Simulation summary

Crystal; Space group; Case; measured; Theory; Remark; Work function φ [eV]
LaTe3; Cmcm; sheet, 1 layer; LaTe3 (Cmcm): work function 4.7 eV (film, 20 nm, (010) face, Kelvin probe force microscopy immediately after exfoliation); PBE+D3(BJ); -; 5.0
TiMo2RuN2; Imm2; (100) surface plane, 4.2 Å film; -; DFT-PBE; -; 3.9
Ni2GeSi; Pmc2_1; (010) surface plane, 5.6 Å film; -; DFT-PBEsol; -; 4.5
MnGa2S4; -; Bi substituting for Mn in a sheet, 1 in 4; -; DFT (LDA); doubtful; 5.6
rock-salt titanium carbide; Fm-3m; (001) surface plane, 6.4 Å film; work function 3.8 eV ((001) face, experiment quoted from Oshima et al.); DFT-r2SCAN; -; 4.4
TiVGeSi3; C2; (100) surface plane, 4.2 Å film; -; WC; -; 4.4
Mo2C; Pbcn; (001) surface, 10.4 Å film; Mo2C (phase not stated): work function 4.74 eV; DFT-PBEsol; -; 3.7
YNi2Si2; I4/mmm; (100) surface plane, 7.8 Å film; -; DFT-PBEsol; -; 4.3
trigonal tellurium; P3_121; (10-11) surface plane, 8.4 Å film; Te (hexagonal, P3121): work function 4.95 eV; TPSS; -; 5.2
vanadium disilicide; -; (0001) slab, about 8 Å thick; -; DFT (LDA); doubtful; 4.4
2H-TaS2; P63/mmc; sheet, 5 layers; TaS2 (P63/mmc): work function 5.6 eV; rSCAN; -; 6.1
Mg3Sc; -; (111) slab, about 8 Å thick; -; DFT-PBE; -; 3.8